First-principles data

crystal & symmetry & expt. & method & remark & result \\
\hline
cubic Fe5Co3 & Im-3m, No. 229 & - & DFT (r2SCAN) & - & largest atom-resolved magnetic moment 2.96 Bohr magnetons; μ0M 2.43 T; absolute spin polarisation at the Fermi level 9 %; energy by which FM order is favored over the best competing order 218.5 meV per magnetic atom \\
hexagonal Sc2Al & P6_3/mmc, No. 194 & - & DFT (r2SCAN) & the magnetic order is undecided & largest atom-resolved magnetic moment 0.32 Bohr magnetons; μ0M 0.14 T; absolute spin polarisation at the Fermi level 53 %; energy by which FM order is favored over the best competing order 4 meV per magnetic atom \\
Cu5FeO8 & F-43m & - & HSEsol & - & largest atom-resolved magnetic moment 3.75 Bohr magnetons; μ0M 0.26 T; energy by which FM order is favored over the best competing order -76 meV per magnetic atom \\
hexagonal Eu2ZnGe3 & P6_3/mmc, No. 194 & - & DFT (r2SCAN) & the magnetic order is undecided & largest atom-resolved magnetic moment 6.80 Bohr magnetons; μ0M 0.00 T; absolute spin polarisation at the Fermi level 0.00 %; energy by which FM order is favored over the best competing order -1 meV per magnetic atom \\
orthorhombic GeIrO4 & Cmmm, No. 65 & - & DFT (r2SCAN) & the magnetic order is undecided & largest atom-resolved magnetic moment 0.36 Bohr magnetons; μ0M 0.00 T; absolute spin polarisation at the Fermi level 0.00 %; energy by which FM order is favored over the best competing order -4 meV per magnetic atom \\
monoclinic NiIrO4 & P2/c, No. 13 & - & DFT (r2SCAN) & the magnetic order is undecided & largest atom-resolved magnetic moment 1.15 Bohr magnetons; μ0M 0.00 T; absolute spin polarisation at the Fermi level 0.00 % \\
Cu(IO3)2 & P21/m & - & r2SCAN+U+rVV10 & the magnetic order is undecided & largest atom-resolved magnetic moment 0.74 Bohr magnetons; μ0M 0.09 T; energy by which FM order is favored over the best competing order 0.0 meV per magnetic atom \\
cubic Mn2RuGa & - & Mn2RuGa (C1b, F-43m): saturation magnetisation 0.093 T (film on MgO) & DFT (r2SCAN) & - & largest atom-resolved magnetic moment 3.69 Bohr magnetons; μ0M 0.00 T; absolute spin polarisation at the Fermi level 0.00 %; energy by which FM order is favored over the best competing order -166 meV per magnetic atom \\
orthorhombic Y2Co5B4 & Fmmm, No. 69 & - & DFT (r2SCAN) & - & largest atom-resolved magnetic moment 0.55 Bohr magnetons; μ0M 0.05 T; absolute spin polarisation at the Fermi level 38 %; energy by which FM order is favored over the best competing order 20 meV per magnetic atom \\
HfMn6Sn6 & P6/mmm & ordered moment 2.18 μB (powder, for Mn, 2 K, neutron diffraction) & DFT (r2SCAN) & - & largest atom-resolved magnetic moment 3.59 Bohr magnetons; μ0M 0.00 T; absolute spin polarisation at the Fermi level 0.00 %; energy by which FM order is favored over the best competing order -30 meV per magnetic atom \\
CaRu3O12 & Cc & - & DFT (r2SCAN) & - & largest atom-resolved magnetic moment 0.25 Bohr magnetons; μ0M 0.08 T; absolute spin polarisation at the Fermi level 100 %; energy by which FM order is favored over the best competing order 6 meV per magnetic atom \\
Heusler Pd2MnGe & - & saturation moment per atom 0.8 μB (L21, spontaneous magnetisation at 4.2 or 5 K) & DFT (r2SCAN) & - & largest atom-resolved magnetic moment 4.11 Bohr magnetons; μ0M 0.85 T; absolute spin polarisation at the Fermi level 6 %; energy by which FM order is favored over the best competing order 29 meV per magnetic atom \\